DFT results

PBE predicts that CdGeN2 (P3m1) (+2% biaxial strain in the (0001) plane) (remark: doubtful) has a shortest distance from Ge to its first shell of neighbours of 1.793 Å and a longest distance from Ge to its first shell of neighbours of 1.793 Å. r2SCAN predicts that intermetallic Y5Pb3 (P63/mcm, No. 193) (ε_biax = +1% in the (10-10) plane) has a volume of 29.8 Å³/atom. PBEsol gives ordered Rb0.75Li0.25Ge (Pnma, No. 62) (in the unit cell of K3LiGe4) a mean electron effective mass of 0.35 m_e. LDA gives CrMnO4 (Cmmm) (+2.4% uniaxial strain along [001]) a density of states within about 0.2 eV of the Fermi level of 0.794 states/eV per atom, a spin polarisation near the Fermi level of -22.96 % and a largest spin moment on one atom of 2.777 μB. PW91 predicts that zirconium nitride (ZrN) (P63/mmc, No. 194) (remark: doubtful) has a mean Fermi velocity of 4.624 10⁵ m/s. PBE predicts that copper thallium oxide (CuTlO2) (R-3m, No. 166) (in the unit cell of NaTlO2) (remark: doubtful) has a mean distance to the nearest neighbour of 2.376 Å and a mean distance from the Cu site to its 6 nearest neighbours of 2.335 Å. rigid-ion Morse (force field) gives MgZnO2 (R-3m) (+1% uniaxial strain along [1-100]) (remark: without LO-TO splitting) a highest zone-center phonon frequency of 702 cm-1. PBEsol gives Sn3STe2 (P-3m1) a volume of 28.4 Å³/atom. LDA gives alpha-Co (P63/mmc, No. 194) (-1% [0001] uniaxial strain) a net magnetic moment of 1.51 μB/atom. When unstrained Co (P63/mmc) is measured, the saturation moment per atom is 1.72 μB (single crystal, Magnetization curves down to 2.4 K). PET-OMat-S (machine-learned potential) gives FeCoPdNi (Pmmm) a shear modulus (Hill average) of 82.88 GPa, a Young's modulus (Hill average) of 215.5 GPa, a Poisson's ratio (Hill average) of 0.300, a longitudinal speed of sound in a polycrystal of 5.539 km/s, a transverse speed of sound in a polycrystal of 2.962 km/s and an elastic Debye temperature of 426.7 K. PBEsol predicts that fluorite-type PtAl2 has a bulk modulus of 139 GPa. HSE06+D3(BJ) predicts that ordered Si1.5Ge1.5N4 (Cc, No. 9) (+5.4% [001]/[010] shear strain) has a calculated band gap of 5.01 eV.